Simulation summary

formula & symmetry & case & functional & remark & result & lab value \\
\hline
MgHg3Ge2Se8 & C2 & +1.6% biaxial strain in the (001) plane & r²SCAN & - & mean electron mass 0.11 m_e & - \\
titanium orthosilicate & F$\bar{4}$3m, cubic & - & SevenNet-0 (machine-learned potential) & - & volume 20.9 Å³/atom & - \\
HfSn$_2$SiO$_8$ & Pmmm, orthorhombic & - & r²SCAN & - & hole mass (harmonic mean over directions) 2.049 m_e & - \\
hydrogen & Cmmm, orthorhombic & under +2.25% shear between [010] and [100] & LDA & doubtful: this method may have relaxed the cell to another structure than the given one & energy relative to the unstrained cell 0.177 meV/atom; shear stress -0.198 GPa & - \\
GaAl2AsSb2 & Imm2 & at 4.5 GPa & PBEsol & - & longest distance from As to its first shell of neighbours 2.452 Å; change in volume -6.483 % & - \\
RuNiPt2 & P4/mmm & - & RPBE & - & volume 14.6 Å³/atom & - \\
GeBi$_2$S$_2$Te$_2$ & Cm, monoclinic & under an applied pressure of 4 GPa & PET-MAD-S 1.6 (machine-learned potential) & - & volume 27.9 Å³/atom & - \\
dimercury oxide & Pn$\bar{3}$m, cubic & - & RPBE & - & lowest optical phonon at the zone centre (negative if imaginary) -414.3 cm⁻¹ & - \\
YScN$_2$ & P$\bar{3}$m1, trigonal & - & PET-OMat-S (machine-learned potential) & - & volume 13.1 Å³/atom & - \\
rutile NiF2 & P42/mnm & -1.2% biaxial strain in the (001) plane & PET-OMat-S (machine-learned potential) & - & volume 11.3 Å³/atom & unstrained NiF2 (P42/mnm): volume = 11.12 Å³/atom (diffraction) \\
CsAgPb$_2$I$_6$ & P4/mmm, tetragonal & - & PBE0 & - & calculated band gap 2.15 eV & - \\
cubic zirconium(IV) oxide & Fm$\bar{3}$m, cubic & under an applied pressure of 6 GPa & r2SCAN+rVV10 & - & hole mass (harmonic mean over directions) 0.697 m_e & - \\